First-principles data

According to PBE, the (100) surface of orthorhombic Ag2CuSn (Pmmn, no. 59) (d_slab = 7.1 Å) (remark: doubtful) has a density of states within about 0.2 eV of the Fermi energy of 0.389 states/eV per atom.
Experimentally, InN (F-43m) has a band gap of 0.61 eV (zincblende, direct). At the PBEsol level, zinc-blende InN shows a calculated band-gap energy of 0.00 eV.
According to PBEsol, orthorhombic GeSi3O8 (Cmmm, no. 65) has a calculated largest eigenvalue gap in the neighborhood of the Fermi level of 3.391 eV and a calculated energy gap between occupied and unoccupied states of 3.391 eV.
Experiment gives CdCl2 (R-3m) a band gap of 6.4 eV (single crystal, near-normal-incidence reflectance). According to HSE06, CdCl2 (Pnnm) has a calculated band-gap energy of 3.75 eV.
According to r2SCAN, the (010) surface of orthorhombic WTiO4 (Cmmm, no. 65) (d_slab = 13.7 Å) has a surface energy σ of 0.95 J m-2.
According to PBEsol, Ga on the Cd site (Ga_Cd) (site 1 of 2) in trigonal MgCd2ZnO4 (P3m1, no. 156) (1-in-8 replacement) has a length of lattice vector a of 3.386 Å, a length of lattice vector c of 11.07 Å, an average distance from the dopant site to its 4 nearest neighbors of 1.876 Å and a volumetric strain based on volume per atom of -1.712 %.
According to PBEsol, trigonal ZrTa2C3 (P-3m1, no. 164) has a density of states within about 0.2 eV of the Fermi energy of 0.290 states/eV per atom.
According to PBEsol, orthorhombic LaCo3Ni2 (Cmmm, no. 65) has a density of states within about 0.4 eV of the Fermi energy of 1.343 states/eV per atom, a degree of spin polarisation around E_F of -63.67 % and a max. atomic spin moment m_s of 1.415 μ_B.
According to HSE06@PBE, a sheet of WTeS (C2/m) (1 layer) has a CBM depth below vacuum of 3.16 eV.
At the PBEsol level, Pb on the In site (Pb_In) in monoclinic InAl3Ga2N6 (Cm, no. 8) (1-in-4 replacement) shows a length of lattice vector a of 16.75 Å, a b-axis lattice constant of 3.196 Å, a length of lattice vector c of 5.220 Å, an average distance from the dopant site to its 4 nearest neighbors of 2.248 Å and a volumetric strain based on volume per atom of 1.022 %.
When CaF2 (Fm-3m) is measured, the volume is 13.59 Å³/atom (diffraction). At the revPBE level, cubic CaF2 shows a V/N of 14.6 Å^3/atom.
According to PBE, a 2D sheet of monoclinic NbOBrI (C2, no. 5) (2-layer) has an ionization energy of 5.55 eV.
According to r2SCAN, a neutral In vacancy defect (v_In) in rhombohedral AlInO3 (R3c, no. 161) (simulation box of 40 atoms) has a total spin magnetic moment of the cell of 3 μ_B and a max. atomic spin moment m_s of 0.608 μ_B.
According to LAK, a neutral Zr antisite on the Mo site (Zr_Mo) in hexagonal ZrMoN2 (P-6m2, no. 187) (simulation box of 36 atoms) has a density of states within about 0.4 eV of the Fermi energy of 0.211 states/eV per atom.
According to PET-OMat-S+D3(BJ) (machine-learned potential), the (10-10) surface of hexagonal MgLiP (P-62m, no. 189) (d_slab = 5.7 Å) has a surface energy σ of 1.36 J m-2.
According to r2SCAN, the (110) surface of monoclinic LiAsSe2 (C2/m, no. 12) (d_slab = 16.2 Å) (remark: doubtful: the cells may differ in a second way, such as a distortion that only some of them made, so their differences needn't come from the stated change) has an ionization energy of 5.32 eV.
At the LDA level, perovskite KMgF3 (Pm-3m, no. 221) (remark: doubtful) shows a hole conductivity effective mass (directional harmonic mean) of 2.317 m₀.
According to PET-OMat-S (machine-learned potential), a neutral Sb-on-Te antisite (next to 2 Bi and 1 Sb) in a sheet of Bi2InSbTe6 (20-atom cell, from the pure elements) has an E_f of 1.02 eV.
At the LDA level, a 2D sheet of trigonal ScGe2SbS5 (P3m1, no. 156) (1 layer thick) shows a calculated minimum direct band gap of 0.832 eV.
At the PBEsol level, C on the N site (C_N) in cubic Cu3N (Pm-3m, no. 221) (1-in-8 replacement) shows a calculated energy gap between occupied and unoccupied states of 0.000 eV.
At the HSEsol level, the (10-11) surface of Si-XII (19.6-Å-thick slab passivated with hydrogen) shows a CBM depth below vacuum of 3.94 eV.
According to MACE-MPA-0 (machine-learned potential), the (010) surface of Au2S3 (Fdd2) (7.2 Å film) has a surface energy σ of 0.38 J m-2.
According to PBEsol, the (100) surface of WPtNi (Imm2) (5.4 Å film) has an average nearest-neighbor distance of 2.495 Å, a distance between the top and bottom atomic planes of the slab of 3.978 Å and a shortest interatomic distance of 2.472 Å.
According to r2SCAN, a neutral Mo-on-Ta antisite (site 1 of 2) in Ta2WMoP4 (Cm) (24-atom cell) has a density of states within about 0.4 eV of the Fermi energy of 0.425 states/eV per atom.
At the PBEsol level, the (100) surface of β-Sn (I41/amd) (17.5 Å film) shows an average nearest-neighbor distance of 2.987 Å, a distance between the top and bottom atomic planes of the slab of 14.73 Å and a shortest interatomic distance of 2.984 Å.
According to r²SCAN+D3(BJ)-ATM, Cl substituting for S (site 2 of 2) in Cd5S2SeTe2 (Cm) (1 in 6) (remark: doubtful: it includes the strain energy of another functional's geometry) has an energy of substitution of 0.57 eV.
According to PBEsol, cubic Ag3Pt (Pm-3m, no. 221) has a density of states within about 0.4 eV of the Fermi energy of 0.306 states/eV per atom, a VRH shear modulus G of 43.35 GPa, an E_VRH of 118.8 GPa, a mixing energy relative to Pt and Ag in the Fm-3m structure of 15.89 meV per atom, a ν_H of 0.370 and an isotropic aggregate V_P of 3.970 km s⁻¹.
At the r2SCAN level, a neutral Mo vacancy defect (v_Mo) in trigonal MoSi3C4 (P3m1, no. 156) (simulation box of 32 atoms) shows an average outward displacement of the defect's nearest neighbors of 0.133 Å and a largest displacement of a host atom of 0.167 Å.
At the LDA level, the (11-20) surface of trigonal NbSi2C3 (P3m1, no. 156) (d_slab = 4.7 Å) shows a density of states within about 0.2 eV of the Fermi energy of 0.239 states/eV per atom.
At the r2SCAN level, the (100) surface of Sr2GaSbO6 (I4/m) (8.3 Å film) shows a surface energy σ of 1.37 J m-2.
As measured, bulk PbTe (rocksalt, Fm-3m) has a smallest direct gap of 0.32 eV (300 K, direct). According to HSE06@PBE, the (001) surface of rock-salt PbTe (Fm-3m, no. 225) (d_slab = 13.1 Å) has a calculated minimum direct band gap of 1.549 eV.
In experiments on AlAs (F-43m), the band gap is 2.16 eV. At the PBE0 level, zinc-blende AlAs (F-43m) shows a calculated band-gap energy of 3.00 eV.